Calculated properties

| formula | space group | system | observed | theory | remark | calculated band gap [eV] |
|---|---|---|---|---|---|---|
| ZrSSe | P3m1, No. 156 | at 4.5 GPa | ZrSSe (alloy, P-3m1) at ambient pressure: band gap 1.32 eV (optical absorption) | rev-vdW-DF2 | doubtful: the gap is so narrow that the bands may be crossed or inverted | 0.06 |